Computed values

trigonal Ba₃SrNb₂O₉ in P3̄m1 by LDA → calculated min. direct gap 2.954 eV
cubic BST 50/50 in Fm3̄m by r2SCAN → calculated min. direct gap 2.226 eV; vs experimental value: BaSrTi2O6 (alloy, Pm-3m): smallest direct gap = 3.96 eV (film, optical transmittance)
ZrS2, sheet, +1% biaxial strain in its plane by PBE0@PBE → calculated min. direct gap 3.544 eV
smithsonite (zinc(II) carbonate) in R3̄c, at 10 GPa by HSE06@PBE → calculated min. direct gap 7.014 eV
Si3Ge5 in Pm by HSE06 → calculated min. direct gap 1.024 eV
RbI in P63/mmc, at 1 GPa by PBE0 → calculated min. direct gap 5.493 eV; vs experimental value: RbI (rocksalt, Fm-3m) at ambient pressure: band gap = 6.1 eV
orthorhombic AuScSSe in Pmm2, fixed AuInSSe cell by LDA → calculated min. direct gap 1.118 eV
germanium(II) selenide, 2D sheet by r2SCAN → calculated min. direct gap 1.056 eV